## rhombohedral ZrGe4SiN8 (R3m)
DFT (PBEsol) results
remark: without LO-TO splitting
highest phonon wavenumber at q = 0 (without LO–TO splitting): 940 1/cm

## tetragonal In5P3Bi2 (I-4m2)
DFT (PBEsol) results
remark: without LO-TO splitting
highest phonon wavenumber at q = 0 (without LO–TO splitting): 288 1/cm

## tetragonal bismuth(III) oxybromide, [100] axis strained uniaxially by -0.75%
MACE-MPA-0+D3(BJ) (machine-learned potential) results
remark: without LO-TO splitting
highest phonon wavenumber at q = 0 (without LO–TO splitting): 475 1/cm

## HgPtF6 (R-3m)
DFT (PBEsol) results
remark: without LO-TO splitting
highest phonon wavenumber at q = 0 (without LO–TO splitting): 592 1/cm

## trigonal GaBPSb (P3m1), biaxially strained by +1.6% in the (10-10) plane, cell otherwise fixed
DFT-LDA results
remark: without LO-TO splitting
highest phonon wavenumber at q = 0 (without LO–TO splitting): 650 1/cm

## tetragonal NbZrC2 (P4/mmm)
PET-MAD-S 1.6 (machine-learned potential) results
remark: without LO-TO splitting
highest phonon wavenumber at q = 0 (without LO–TO splitting): 601 1/cm

## trigonal Cd6S3Se2Te (P31m)
Stillinger-Weber (force field) results
remark: without LO-TO splitting
highest phonon wavenumber at q = 0 (without LO–TO splitting): 358 1/cm

## tetragonal ordered Hf0.5Ti0.5O2 (I-4m2)
DFT (PBE) results
remark: without LO-TO splitting
highest phonon wavenumber at q = 0 (without LO–TO splitting): 660 1/cm

## marcasite-type ruthenium diantimonide (Pnnm), (001) plane strained biaxially by -2.4%
PET-MAD-S 1.6+D3(BJ) (machine-learned potential) results
remark: without LO-TO splitting
highest phonon wavenumber at q = 0 (without LO–TO splitting): 273 1/cm

## trigonal LiBSe2 (P3m1)
SevenNet-l3i5 (machine-learned potential) results
remark: without LO-TO splitting
highest phonon wavenumber at q = 0 (without LO–TO splitting): 717 1/cm

## D022 titanium trialuminide (I4/mmm)
r2SCAN meta-GGA results
remark: without LO-TO splitting
highest phonon wavenumber at q = 0 (without LO–TO splitting): 362 1/cm

## tetragonal ordered Mg0.25Cd0.5Zn0.25Te (I-4)
PET-OMAD-S+D3(BJ) (machine-learned potential) results
remark: without LO-TO splitting
highest phonon wavenumber at q = 0 (without LO–TO splitting): 271 1/cm

## wurtzite aluminium nitride (P6_3mc), +2% strain along [11-20], no Poisson relaxation
MEAM (force field) results
remark: without LO-TO splitting
highest phonon wavenumber at q = 0 (without LO–TO splitting): 775 1/cm
experimental value: AlN (F-43m): highest zone-centre phonon = 646 cm⁻¹ (film, infrared spectroscopic ellipsometry)

## TeSO6 (R-3), at 3 GPa
DFT (PBEsol) results
remark: without LO-TO splitting
highest phonon wavenumber at q = 0 (without LO–TO splitting): 791 1/cm

## Al2PAs (R3m)
PET-OMAD-S (machine-learned potential) results
remark: without LO-TO splitting
highest phonon wavenumber at q = 0 (without LO–TO splitting): 412 1/cm

## cubic W3SnC (Pm-3m)
SevenNet-l3i5 (machine-learned potential) results
remark: without LO-TO splitting
highest phonon wavenumber at q = 0 (without LO–TO splitting): 439 1/cm